DFT results

compound	symmetry	case	experiment	method	remark	result
NaSb	P21/c	-2.4% biaxial strain in the (100) plane	unstrained NaSb (P21/c): volume = 29.80 Å³/atom (diffraction)	PET-MAD-S 1.6+D3(BJ) (machine-learned potential)	-	mean atomic volume 27 Å3/atom
B2NP	R3m	-1% biaxial strain parallel to (0001)	-	GFN1-xTB (tight binding)	without LO-TO splitting	highest Γ-point phonon frequency 963 cm^-1
Re3Se5S	-	2D form	-	HSE03	-	largest local magnetic moment (spin contribution) 0.938 μ_B
MgZn5Se6	P3m1	-	-	SevenNet-0 (machine-learned potential)	-	lowest Γ-point phonon frequency excluding acoustic modes (imaginary reported as negative) 28.99 cm^-1
GeSi2N4	Pm	-	-	PBE	-	mean atomic volume 11 Å3/atom
SrV2TlO6	P4/mmm	-	-	r2SCAN	-	largest local magnetic moment (spin contribution) 0.750 μ_B
AsSbSTe2	R3m	-	-	GW (G0W0 from PBE)	-	theoretical E_g 0.4 eV
TaVO5	Pm	-	-	PBE	-	ΔH_f -2.5 eV per atom
CuZnO2	R3m	-	-	r2SCAN	-	density of electronic states g(E) within roughly 0.2 eV on either side of the Fermi level 0.617 states/eV per atom; ⟨v_F⟩ 2.434 10⁵ m/s
diindium sulfide (In2S)	Pn-3m	-	-	r2SCAN	-	mean atomic volume 45 Å3/atom
Ba2ScTaO6	Fm-3m	fixed Ba2GaTaO6 cell	unstrained Ba2ScTaO6 (Fm-3m): band gap = 4.66 eV (powder, diffuse reflectance)	HSEsol	-	theoretical E_g 4.7 eV
zirconium orthosilicate (ZrSiO4)	F-43m	-	ZrSiO4 (body-centred tetragonal, I41/amd): band gap = 6.5 eV (approximate experimental value)	r²SCAN+D3(BJ)-ATM	-	theoretical E_g 5.4 eV
GaAlSb2	Pm	+0.8% uniaxial strain along [010]	-	PBEsol	-	a 7.487 Å; b 4.391 Å; lattice constant c 10.61 Å; density 4.861 g cm⁻³; mean nearest-neighbor separation 2.654 Å; minimum distance from Ga to its nearest neighbors 2.644 Å
wurtzite carborundum	-	-	band gap = 3.3 eV (2H, 298 K, indirect, approximate)	optB88-vdW	-	theoretical E_g 2.6 eV
CrVO3	R3	-	-	PBE+rVV10L	doubtful: it includes the strain energy of another functional's geometry	ΔH_f -2.2 eV per atom
Pd3Ag3Sn2	Pmm2	-	-	r2SCAN	-	a 4.701 Å; b 5.862 Å; lattice constant c 5.011 Å; density 10.58 g cm⁻³; mean nearest-neighbor separation 2.826 Å; minimum distance from Ag to its nearest neighbors 2.805 Å
cubic perovskite caesium cadmium fluoride	-	-	-	r²SCAN0	-	theoretical E_g 6.7 eV
LiBSe2	P3m1	+3% equibiaxial strain in (0001), other strain components zero	-	r²SCAN0	-	theoretical E_g 1.4 eV
tungsten silicide (WSi2)	P6/mmm	-	WSi2 (tetragonal, I4/mmm): density = 9.87 g/cm³ (theoretical density)	r2SCAN	-	density 9.668 g cm⁻³; mean nearest-neighbor separation 2.513 Å; a 4.298 Å; lattice constant c 2.576 Å; shortest interatomic distance involving W 2.576 Å
SnGeSi2O8	Pmmm	-	-	rigid-ion Morse (force field)	-	ΔE vs. Immm order 4.137 meV/atom
Cs2AgCuO2	C2/m	-	-	r2SCAN	-	theoretical E_g 1.4 eV
Ag2CuAl	P4/mmm	at 8 GPa	-	PBEsol	-	mean atomic volume 14 Å3/atom
Ga2Al2SbAs3	P-4m2	-	-	PBEsol	-	ΔH_f -0.3 eV per atom
MgCuAl4O8	F-43m	-	-	PBE	-	density 3.945 g cm⁻³; mean nearest-neighbor separation 1.937 Å; a 8.169 Å; ⟨d_NN⟩ (Cu site, 4-fold coordination) 1.976 Å
Ru2TiAl3	Pmmm	-	-	PBE	without LO-TO splitting	highest Γ-point phonon frequency 380 cm^-1
La2Ag3Ni3Al4	Amm2	-	-	vdW-DF-C09	-	mean atomic volume 18 Å3/atom
Au3Cu3Bi2	Amm2	-	-	PET-OMAD-S (machine-learned potential)	-	lowest Γ-point phonon frequency excluding acoustic modes (imaginary reported as negative) 27.74 cm^-1
rhombohedral aluminum trifluoride	-	-	volume = 10.92 Å³/atom (diffraction)	PBEsol	-	mean atomic volume 11 Å3/atom
Ag2ClBr	Amm2	-	-	PET-OMat-S (machine-learned potential)	doubtful: it relaxed to a cell whose proportions differ from the given one's by over 8%	ΔH_f -0.5 eV per atom
TaGeSi	I4mm	-	-	PBE	-	ΔH_f -0.3 eV per atom
Mn3Ge5As6	I-4	-	-	PBE	-	a 10.54 Å; lattice constant c 10.39 Å
Mn3Pt	P-4m2	-0.75% biaxial strain parallel to (001)	-	PBEsol	-	a 3.633 Å; lattice constant c 3.784 Å; density 11.97 g cm⁻³; mean nearest-neighbor separation 2.569 Å; minimum distance from Mn to its nearest neighbors 2.569 Å; maximum distance from Mn to its first-shell neighbors 2.677 Å